Within r2SCAN with spin–orbit coupling, PdH2I4 (P-1) is found to have a bandgap (r2SCAN, SOC included) of 0.84 eV.
Within r2SCAN with spin–orbit coupling, C₁₄H₁₆N₂O₃S (Pc, no. 7) is found to have a bandgap (r2SCAN, SOC included) of 2.53 eV.
Experimentally, O5 Sr2 W1 (Pna21) has a band gap of 4.0 eV (powder, UV-vis diffuse reflectance). Within r2SCAN with spin–orbit coupling, O5 Sr2 W1 (Pnma, no. 62) is found to have a bandgap (r2SCAN, SOC included) of 3.30 eV.
In6 S19 Sn8 (P1, no. 1) was studied in r2SCAN with spin–orbit coupling, where its bandgap (r2SCAN, SOC included) equals 0.63 eV.
Within r2SCAN with spin–orbit coupling, K2 N4 P1 V1 (I4̄, no. 82) is found to have a bandgap (r2SCAN, SOC included) of 1.72 eV.
Ca3 Ge2 Li4 N6 (C2/m, no. 12) was studied in r2SCAN with spin–orbit coupling, where its bandgap (r2SCAN, SOC included) equals 3.04 eV.
Within r2SCAN with spin–orbit coupling, C2 Sr1 (C2/m, no. 12) is found to have a bandgap (r2SCAN, SOC included) of 2.77 eV.
Within r2SCAN with spin–orbit coupling, As1 B1 O5 Sr1 (P3₁21, no. 152) is found to have a bandgap (r2SCAN, SOC included) of 4.27 eV.
Be4 O7 Te1 (F4̄3m, no. 216) was studied in r2SCAN with spin–orbit coupling, where its bandgap (r2SCAN, SOC included) equals 2.39 eV.
Within r2SCAN with spin–orbit coupling, PbHF3 (P21/m) is found to have a bandgap (r2SCAN, SOC included) of 4.52 eV.
Within r2SCAN with spin–orbit coupling, Br3 Fr4 I1 (Cmmm, no. 65) is found to have a bandgap (r2SCAN, SOC included) of 3.90 eV.
SrCa2TeO6 (P21/c) was studied in r2SCAN with spin–orbit coupling, where its bandgap (r2SCAN, SOC included) equals 4.06 eV.